Calculations on KCoO2 (I-4) (+0.75% biaxial strain in the (001) plane) with PBE yield a largest spin moment on one atom of 2.168 μB, an energy relative to the unstrained cell of 0.345 meV/atom and a mean in-plane stress, positive in tension of 0.564 GPa.
Calculations on monoclinic lithium metatantalate (C2/c) (-3% biaxial strain parallel to (100)) with MACE-MPA-0 (machine-learned potential) yield an energy relative to the unstrained cell of 9.371 meV/atom and a mean in-plane stress, positive in tension of -4.196 GPa.
With GW (G₀W₀@PBE), we obtain for tetragonal silicon(IV) sulfide (I-42d) (+1.5% (001) biaxial strain, out-of-plane dimension fixed) a computed band gap of 4.26 eV.
Calculations on Cd2HgS2Se (P3m1) (+0.8% biaxial strain in the (0001) plane) with r2SCAN (remark: without LO-TO splitting) yield a highest zone-center phonon of 279 cm-1.
With PET-OMat-S (machine-learned potential), we obtain for FeCo2Sn3 (Cmmm) (-1% uniaxial strain along [100]) a volume of 17.5 Å³/atom.
With PBE, we obtain for orthorhombic tridymite (silicon(IV) oxide) (C2221) (-1% axial strain in the [010] direction) a longest distance from Si to its first shell of neighbours of 1.626 Å and a mean transverse strain of 0.119 %.
With r2SCAN, we obtain for a sheet of Hf3TiS8 an electron affinity of 5.63 eV.
Calculations on ZrCoAs (F-43m) with r2SCAN yield a bulk modulus of 165 GPa.
With PBEsol, we obtain for tetragonal Zr2CrB2 (P4/mbm) (remark: not the ground state) a magnetic moment of 0.16 μB/atom.
Calculations on monoclinic PdAg2Cu3Sn2 (Pm) (-0.8% axial strain in the [100] direction) with PET-MAD-S 1.6 (machine-learned potential) yield an energy relative to the unstrained cell of 0.226 meV/atom and a uniaxial stress, positive in tension of -0.577 GPa.
With rev-vdW-DF2, we obtain for hexagonal WMoS2Se2 (P-6m2) (-3.6% biaxial strain parallel to (0001)) a lattice constant a of 3.116 Å, a lattice constant c of 12.97 Å, a density of 7.645 g/cm³, a mean distance to the nearest neighbour of 2.456 Å, a shortest distance from S to its first shell of neighbours of 2.407 Å and a longest distance from S to its first shell of neighbours of 2.407 Å.
With PBE, we obtain for cubic SiIn (Fm-3m) a density of states at the Fermi level of 0.516 states/eV per atom and a mean Fermi velocity of 12.00 10⁵ m/s.
With PBEsol, we obtain for tetragonal ordered Hf0.25Ti0.75S2 (P-4m2) (remark: doubtful: the gap is so narrow that the bands may be crossed or inverted) a computed band gap of 0.06 eV.
Calculations on PbCaTi2O6 (P4/mmm) (at 1.5 GPa) with SevenNet-0 (machine-learned potential) yield a volume of 12.0 Å³/atom.
With WC, we obtain for monoclinic Ta3VO10 (Pm) (pressurized to 6 GPa) a volume of 12.4 Å³/atom.
Calculations on tetragonal Sc2V2NiCu (P4/mmm) with PBE yield a density of states within about 0.2 eV of the Fermi level of 0.915 states/eV per atom.
Calculations on lanarkite-type lead oxymolybdate (+3% axial strain in the [100] direction) with PBEsol yield a lattice constant a of 14.55 Å, a lattice constant b of 5.716 Å, a lattice constant c of 7.314 Å, a density of 7.061 g/cm³, a mean distance to the nearest neighbour of 1.969 Å and a shortest distance from O to its first shell of neighbours of 1.765 Å. In experiments on Pb2MoO5 (C2/m), a = 14.217, b = 5.787, c = 7.329 Å (powder X-ray diffraction, on the paper's own axes). In experiments on unstrained Pb2MoO5 (C2/m), the density is 7.1 g/cm³ (single crystal).
Calculations on tetragonal ZnCu2 (I4/mmm) (-1% biaxial strain parallel to (001)) with revPBE yield a density of states within about 0.2 eV of the Fermi level of 0.306 states/eV per atom, a mean Fermi velocity of 10.63 10⁵ m/s, an energy relative to the unstrained cell of 0.250 meV/atom and a mean in-plane stress, positive in tension of -0.492 GPa.
With PBE, we obtain for an isolated sheet of ZrPtSe4 a mean distance to the nearest neighbour of 2.591 Å, a height between the outermost atoms of 3.214 Å, a lattice constant a of 3.773 Å, a lattice constant b of 6.195 Å and a mean distance from the Zr site to its 6 nearest neighbours of 2.701 Å.
With mBJ, we obtain for rhombohedral SrAl2HfO6 (R32) (pressurized to 16 GPa) an electron effective mass of 0.99 m_e.
Calculations on Nb2TeC (Imm2) with r2SCAN (remark: doubtful: it includes the strain energy of another functional's geometry) yield a formation energy of -0.07 eV/atom.
With LDA, we obtain for AuAlTe2 (R-3m) (remark: doubtful: it includes the strain energy of another functional's geometry) a formation energy of -0.11 eV/atom.
Calculations on rhombohedral LaCeH6 (R-3m) (-2.4% biaxial strain parallel to (11-20)) with PBEsol yield a lattice constant c of 18.40 Å, a density of 6.112 g/cm³, a mean distance to the nearest neighbour of 2.254 Å, a shortest distance from H to its first shell of neighbours of 2.222 Å, a longest distance from H to its first shell of neighbours of 2.746 Å and a strain normal to the (11-20) plane of 1.603 %.
With rigid-ion Morse (force field), we obtain for ZrTiO4 (Cmmm) (-1.5% uniaxial strain along [001]) a volume of 11.5 Å³/atom.
With PBEsol, we obtain for SnC2O6 (C2) a density of 4.456 g/cm³, a mean distance to the nearest neighbour of 1.446 Å, a lattice constant a of 8.639 Å, a lattice constant b of 4.079 Å, a lattice constant c of 5.050 Å and a β of the conventional cell of 91.28 °.
Calculations on orthorhombic Hf2Zr2NbC3N2 (Imm2) with r2SCAN yield a volume of 12.1 Å³/atom.
Calculations on rhombohedral Zr3N2 (R-3c) (-1.5% biaxial strain parallel to (10-10)) with SevenNet-l3i5 (machine-learned potential) yield a volume of 14.5 Å³/atom.
Calculations on trigonal ordered Si0.5Ge0.5 (P3m1) with PBEsol yield a shear modulus (Hill average) of 55.51 GPa, a Young's modulus (Hill average) of 135.7 GPa, an elastic constant C11 of 163.4 GPa, an elastic constant C12 of 45.58 GPa and an elastic constant C13 of 36.17 GPa.
Calculations on monoclinic Au3Ag2In2Sn3 (Pm) with r2SCAN yield a shortest distance from Sn to its first shell of neighbours of 2.804 Å and a longest distance from Sn to its first shell of neighbours of 3.729 Å.
Calculations on orthorhombic scandium orthotantalate (Cmc21) with MACE-MPA-0 (machine-learned potential) (remark: without LO-TO splitting) yield a highest zone-center phonon of 956 cm-1.
With PBEsol, we obtain for cubic lanthanum hexaboride (Pm-3m) (-2% biaxial strain parallel to (111)) a density of states within about 0.2 eV of the Fermi level of 0.132 states/eV per atom, an energy relative to the unstrained cell of 8.856 meV/atom and a mean in-plane stress, positive in tension of -6.904 GPa.
Calculations on Sn2ScTaO6 (P4/mmm) with SevenNet-l3i5 (machine-learned potential) yield a volume of 13.6 Å³/atom.